Simulation summary

1. triclinic Mg3Cd8BeTe12 (space group P1, no. 1): HSEsol bandgap calculated with spin–orbit coupling (SOC) 1.77 eV, D_calc 5.35 g/cm³, formation energy with respect to competing phases 14 meV atom⁻¹
2. rhombohedral Cd4ZnS5 (space group R3m, no. 160): r2SCAN volume 24.1 Å3/atom
3. SiN2 (space group Pa-3), S on N's site: r2SCAN, against HSE06's band edges donor CTL below the CB minimum 2.37 eV, EA − EV 4.43 eV, deepest defect transition level, from the nearer of the VBM and CBM 2.37 eV
4. orthorhombic Ca5Ga2As6 (space group Pbam, no. 55): r2SCAN K0 54 GPa
5. monoclinic K2Zn2Se3 (space group C2/c, no. 15): G0W0 with spin-orbit coupling calculated band gap Eg 3.11 eV
6. monoclinic Mo2RuP (space group C2/m, no. 12): r2SCAN formation energy from the elements -0.34 eV per atom
7. CNGS (calcium niobium gallium silicate): a hybrid's calculation of manganese's light (HSE06 ΔSCF on r2SCAN+U's structure, scaled to measurement) Mn²⁺ emission energy 2.127 eV
8. monoclinic WO3 (space group P21/c), Ta on W's site: the study of a defect in HSE06 (with r2SCAN's lattice and size correction) donor level below the CBM (HSE06) 1.81 eV, HSE06 defect acceptor level above the VBM 1.09 eV, deepest defect energy level above the VBM or below the CBM, whichever is closer (DFT-HSE06) 1.09 eV
9. orthorhombic LiCo3Ga4 (space group Pmmm, no. 47): r2SCAN modulus of rigidity (G) 68 GPa, Young's modulus E 173 GPa
10. orthorhombic indium orthovanadate (InVO4) (space group Cmcm, no. 63): r2SCAN electronic part of the relative permittivity at the r²SCAN level 3.86
11. rhombohedral trizinc tellurate (Zn3TeO6) (space group R-3, no. 148): r2SCAN STH level depth 0.86 eV, energy gain upon hole self-trapping 0.334 eV
12. trigonal InSiTe3 (space group P-31m, no. 162), copper at an interstitial site: the study of a defect in HSE06 (in r2SCAN+rVV10's lattice) donor level below the CBM (HSE06) 0.24 eV, deepest defect energy level above the VBM or below the CBM, whichever is closer (DFT-HSE06) 0.24 eV
13. TiRu3O8 (space group Immm): r2SCAN elongation of the crystal's equilibrium form 1.15, degree of flatness of the equilibrium particle shape 1.21, relative area of the most exposed facet family in the Wulff construction 36.8 %, weighted surface energy of the Wulff shape 1.28 J m⁻², formation energy of a 5 nm nanoparticle -1.570 eV per atom, sphericity of the Wulff shape 0.89
14. monoclinic CuMgV2O7 (space group Cc, no. 9): r2SCAN formation energy from the elements -2.33 eV per atom
15. trigonal barium tetragermanate (BaGe4O9) (space group P321, no. 150): HSE06 calculated direct band gap 5.20 eV
16. orthorhombic CsBi2CuS4 (space group Cmc21, no. 36): r2SCAN+rVV10 magnetic moment 0.00 μB/atom